Computed values

We ran GFN1-xTB (tight binding) on a 2D sheet of Se2Zr and found that its lowest zone-centre optic mode frequency (negative when imaginary) is 113.9 cm-1.
We ran DFT (r2SCAN) on B2 IrLu and found that its compression modulus is 164 GPa.
We ran PBE+D3(BJ) on Cd4SeTe3 in P-43m ((111) plane strained biaxially by -1.5%) and found that its lowest zone-centre optic mode frequency (negative when imaginary) is 22.56 cm-1.
We ran DFT-PBE on Cr3P in I-42m ((110) plane strained biaxially by -1%) and found that its cell volume per atom is 11.3 Å3/atom.
We ran PET-OMAD-S (machine-learned potential) on CNZr2 in Imma and found that its relative energy vs. R-3m ordering is 2.030 meV/atom.
When AlGaIn2O6 in P-6m2 is calculated with DFT (LDA), the conduction-band effective mass is 0.24 m_e.
In the lab, AlB2 (P6/mmm) shows a density of 3.19 g/cm³ (hexagonal, X-ray) and a = 3.006, c = 3.252 Å (AlB2 type, hP3). We ran DFT-PBE on AlB2 in P6/mmm and found that its density is 3.132 g/cm3, its average nearest-neighbor distance is 1.955 Å, its unit cell dimension a is 3.009 Å, its length of lattice vector c is 3.287 Å and its mean distance between the aluminum site and the 12 closest atoms is 2.391 Å.
In experiments on unstrained BaO3Ti (Pm-3m), the volume is 12.86 Å³/atom (diffraction). When cubic perovskite BaO3Ti (uniaxial [110] strain of +0.5%) is calculated with DFT-PBEsol, the cell volume per atom is 12.7 Å3/atom.